| Crystal | Space group | System | Method | Remark | Result | lab value |
|---|---|---|---|---|---|---|
| InGaAl4N6 | Cm | +1.6% biaxial strain in the (100) plane | PBEsol | - | longest In bond length in the first coordination shell 2.136 Å; relative change in the (100) interplanar spacing -1.239 % | - |
| CsKSiF6 | F-43m | -0.75% uniaxial strain along [110] | PBEsol | - | strain energy 0.119 meV per atom; uniaxial stress (tension positive) -0.137 GPa | - |
| La₂Ti₂O₇ | Cmc2₁, #36 | +3.6% shear strain between [010] and [100] | r²SCAN | - | average nearest-neighbor distance 1.969 Å; shortest La–X distance (X in the first shell) 2.412 Å; longest La bond length in the first coordination shell 3.100 Å | - |
| PdCo2Si6 | P-3m1 | -4.5% biaxial strain in the (10-10) plane, other dimensions held | LDA | - | average nearest-neighbor distance 2.211 Å; shortest Pd–X distance (X in the first shell) 2.348 Å; longest Pd bond length in the first coordination shell 2.478 Å | - |
| Cd₂Mg₆S₅Se₃ | P3m1, #156 | +1.5% biaxial strain in the (0001) plane | PBE0@PBE | - | calculated Eg (direct) 3.048 eV | - |
| TaWSe₄ | - | nanosheet | LDA | doubtful: it includes the strain energy of another functional's geometry | formation enthalpy -0.6 eV per atom | - |
| ScTaO4 | Cmmm | - | GW (G0W0 from PBEsol) | - | calculated Eg (direct) 4.071 eV | - |
| AgIn | P4mm, #99 | started as P4mm | PBE | doubtful | DOS near EF (about ±0.2 eV) 0.359 states/eV per atom | - |
| Li2MgCd | Fm-3m | - | PBEsol | without LO-TO splitting | highest-frequency Γ mode without LO–TO splitting 381 1/cm | - |
| SnSiGe₂O₈ | P-1, #2 | +1% biaxial strain in the (001) plane | MS2 | - | atomic volume 10 Å^3/atom | - |
| novgorodovaite (CaCH₂O₃Cl) | - | -2% biaxial strain in the (001) plane | PBE | - | strain energy 4.378 meV per atom; mean in-plane stress σ∥ (positive = tensile) -2.650 GPa | - |
| Mg₂ZrO₄ | Imma, #74 | +1% uniaxial strain along [010] | PBEsol | - | longest O bond length in the first coordination shell 2.130 Å; mean transverse normal strain -0.303 % | - |
| SnSi₅ | P3m1, #156 | - | GFN1-xTB (tight binding) | - | atomic volume 23 Å^3/atom | - |
| LiHgSi₁₂ | P6/mmm, #191 | - | PBEsol | doubtful: it relaxed to a cell whose proportions differ from the given one's by over 8% | DOS near EF (about ±0.4 eV) 0.384 states/eV per atom | - |
| InGaAlP₃ | Imm2, #44 | +3% biaxial strain in the (001) plane | GW (G0W0 from PBE) | - | calculated Eg (direct) 1.799 eV | - |
| tsumoite (BiTe) | - | +1.2% biaxial strain in the (0001) plane | PET-OMAD-S+D3(BJ) (machine-learned potential) | - | atomic volume 32 Å^3/atom | unstrained BiTe (P-3m1): volume 33.89 Å³/atom (diffraction) |